Simulation summary

GaAgTe2 (#122), under uniaxial strain of +1% in the [110] direction; HSE; volume 31.0 Å³ per atom; vs observed: unstrained GaAgTe2 (I-42d): volume = 29.51 Å³/atom (diffraction)
AgPtLa2Mg4 (#38); N12; volume 24.0 Å³ per atom
Pd7Hf (#225), 4.5 GPa; GFN1-xTB (tight binding); volume 16.3 Å³ per atom
β-InSe (#194); rev-vdW-DF2; volume 30.1 Å³ per atom
Sc3Ga2N5 (#12); SevenNet-l3i5 (machine-learned potential); volume 11.0 Å³ per atom
AlGaIn2P4 (#160), (0001)-plane biaxial strain: -0.8%; GFN1-xTB (tight binding); volume 23.7 Å³ per atom
InPd2Hf (#123), under uniaxial strain of +1.5% in the [100] direction; GGA-PBEsol; volume 17.8 Å³ per atom
BiZnSrF (#129), (001)-plane biaxial strain: +1%; GGA-PBEsol; volume 22.3 Å³ per atom
AlCu3Ni (#107); GGA-PBEsol; volume 11.6 Å³ per atom
SnCd2PbSe4 (#47); r²SCAN; volume 25.6 Å³ per atom
Pb2NaLiCl6 (#146), R3-type order, 100% pairs of dissimilar atoms; GGA-PBEsol; volume 26.1 Å³ per atom
SiGe7 (#8); GGA-PBEsol; volume 22.5 Å³ per atom
nine-layer rhombohedral RuBaO3, under uniaxial strain of +0.75% in the [1-100] direction; SevenNet-l3i5 (machine-learned potential); volume 14.4 Å³ per atom; vs observed: unstrained RuBaO3 (R-3m): volume = 13.78 Å³/atom (diffraction)
CoPtFe3Mn3 (#99), (001)-plane biaxial strain: +0.75%; GGA-PBEsol (remark: doubtful); volume 11.2 Å³ per atom
In3MgCa4 (#166); rev-vdW-DF2; volume 28.7 Å³ per atom
Ti3La4O12 (#148), 12 GPa; PET-OMat-S+D3(BJ) (machine-learned potential); volume 11.5 Å³ per atom; vs observed: Ti3La4O12 (R-3) at ambient pressure: volume = 12.33 Å³/atom (diffraction)